| Crystal | Symmetry | Case | Method | Remark | Result | observed |
|---|---|---|---|---|---|---|
| α-quartz germanium oxide | - | uniaxial strain ∥ [0001]: -1% | HSE06 | doubtful | hole effective mass mh* harmonically averaged over directions 3.577 m_e | - |
| C4H3Cl2NS | P2_1/c, monoclinic | under an applied pressure of 3 GPa | rVV10 | - | frequency of the lowest Γ-point optical mode (negative values denote imaginary frequencies) 26.70 cm-1 | - |
| C16H8Br2P2O2 | P2_1/c, monoclinic | - | HSE06+D3 | doubtful: the cells may differ in a second way, such as a distortion that only some of them made, so their differences needn't come from the stated change | calculated smallest valence-to-conduction band gap at the same k-point 1.547 eV | - |
| Al7PSb6 | I-4m2, tetragonal | uniaxial strain ∥ [100]: +0.5% | N12 | - | strain energy 0.179 meV atom⁻¹; uniaxial stress (tension positive) 0.440 GPa | - |
| C10H6S2 | P-1, triclinic | - | evGW0@r2SCAN | - | calculated smallest valence-to-conduction band gap at the same k-point 4.784 eV | - |
| Ba3FeSn2O9 | P-3m1 | at 10 GPa | HSE06 | - | net spin moment 0.27 μB/atom | - |
| 4H-tin(IV) sulfide | - | under an applied pressure of 6 GPa | TASK | - | onset of the high-absorption region (α ≥ 10/μm) 2.962 eV; optical reflectance for 589 nm light 24.03 %; index of refraction at 589 nm 2.923; absorption index k at 589 nm 0.002; index of refraction at 193 nm 3.203; absorption index k at 193 nm 1.604 | SnS2 (P-3m1) at ambient pressure: refractive index 2.16 (along c) |
| C6H4ClNO | P2_1, monoclinic | - | r2SCAN+D3(BJ) | - | first-shell H bond distance (max.) 1.082 Å | - |
| Si2Ge | P6_3/mmc, hexagonal | - | PBEsol | - | D(E) averaged from about 0.2 eV below to about 0.2 eV above EF 0.455 states/eV per atom | - |
| Li2BaCd2Ge2 | R-3m | -1% uniaxial strain along [1-100] | AM05 | - | calculated energy band gap 0.00 eV | - |
| Ru3Rh2Co2 | R-3m | - | MACE-MPA-0 (machine-learned potential) | without LO-TO splitting | highest Γ-point phonon frequency 229 cm-1 | - |
| C24H15F6O8PSe8 | P-1 | - | rVV10 | - | mean atomic volume 11.9 A^3/atom | - |
| Co4NiVS8 | R3m | +2% biaxial strain in the (0001) plane | MACE-MPA-0 (machine-learned potential) | - | strain energy 6.608 meV atom⁻¹; half-trace of the in-plane stress tensor (compression negative) 3.519 GPa | - |
| Ti2ZrBa3O9 | Pmm2, orthorhombic | biaxial ε∥ = +2%, (010) plane | PBEsol | - | strain energy 7.821 meV atom⁻¹; half-trace of the in-plane stress tensor (compression negative) 4.705 GPa | - |
| Co5Y | P6/mmm, hexagonal | uniaxial strain ∥ [11-20]: -1% | SevenNet-0 (machine-learned potential) | - | strain energy 0.501 meV atom⁻¹; uniaxial stress (tension positive) -1.162 GPa | - |
| GaHgCl4 | P-1, triclinic | uniaxial strain ∥ [100]: -1.2% | LDA | - | strain energy 0.307 meV atom⁻¹; uniaxial stress (tension positive) -0.335 GPa | - |
| PdNbTa | P4/nmm, tetragonal | - | LDA | - | D(E) averaged from about 0.2 eV below to about 0.2 eV above EF 0.784 states/eV per atom | - |
| NiIr2Ti | I-4m2, tetragonal | in the unit cell of TiCo2Ni | LDA | - | D(E) averaged from about 0.2 eV below to about 0.2 eV above EF 1.160 states/eV per atom; average band velocity magnitude at EF 2.166 10⁵ m/s; largest atomic spin magnetic moment 0.000 μB | - |
| AlInPAs | P3m1, trigonal | uniaxial strain ∥ [1-100]: +3% | M11 | - | calculated energy band gap 5.59 eV | - |
| TaLu2AlO7 | Cmcm, orthorhombic | - | PBEsol | - | hole effective mass mh* harmonically averaged over directions 1.671 m_e | - |
| Mg3N2 | P-3m1 | - | HSE06 | - | calculated energy band gap 2.83 eV | Mg3N2 (anti-bixbyite, Ia-3): band gap 2.8 eV |
| aluminum monoselenide | P6_3mc, hexagonal | - | rVV10 | - | G_Hill 17.14 GPa; Young's modulus (Voigt–Reuss–Hill average) 43.47 GPa; elastic tensor component C11 88.96 GPa; elastic tensor component C12 25.15 GPa; elastic tensor component C13 11.07 GPa | - |
| V6CSb | R-3 | - | MACE-MPA-0 (machine-learned potential) | - | elastic tensor component C11 177.4 GPa; elastic tensor component C12 138.9 GPa; elastic tensor component C13 111.1 GPa; elastic tensor component C33 237.3 GPa; elastic tensor component C44 4.67 GPa | - |
| ZnPd2Co | P4mm, tetragonal | - | PBEsol | - | length of lattice vector a 2.733 Å; length of lattice vector c 7.045 Å; D_calc 10.64 g cm⁻³; mean nearest-neighbour (NN) spacing 2.552 Å; shortest Pd nearest-neighbour distance 2.542 Å; first-shell Pd bond distance (max.) 2.790 Å | - |
| GaMn6ZrSi5 | P-6m2, hexagonal | - | r2SCAN | - | net spin moment 0.95 μB/atom | - |
| Al3Ga4Sb4As3 | R3m, rhombohedral | - | PET-OMAD-S (machine-learned potential) | without LO-TO splitting | highest Γ-point phonon frequency 351 cm-1 | - |
| LiGeP | P6_3mc, hexagonal | - | r2SCAN | - | formation energy per atom -0.36 eV per atom | - |
| FeLuSi | Cmcm, orthorhombic | - | HSE06 | doubtful: it relaxed to a cell whose proportions differ from the given one's by over 8% | formation energy per atom -0.48 eV per atom | - |
| AgCuHgSnSe4 | Aem2 | - | HSE06 | doubtful: it includes the strain energy of another functional's geometry | energy per atom referenced to the I-4 atomic arrangement 65.92 meV atom⁻¹ | - |
| In2AgCl7 | R-3m, rhombohedral | - | SevenNet-0 (machine-learned potential) | - | mean atomic volume 25.2 A^3/atom | - |
| Nb4Hf | C2/m, monoclinic | - | r2SCAN+SOC | - | D(E) averaged from about 0.2 eV below to about 0.2 eV above EF 1.326 states/eV per atom | - |
| herzenbergite (tin(II) sulfide) | - | biaxial ε∥ = +0.8%, (001) plane | HSE06 | - | calculated smallest valence-to-conduction band gap at the same k-point 1.816 eV | unstrained SnS (alpha-SnS, orthorhombic Pnma): smallest direct gap 1.39 eV (single crystal, 27 K, spectroscopic ellipsometry) |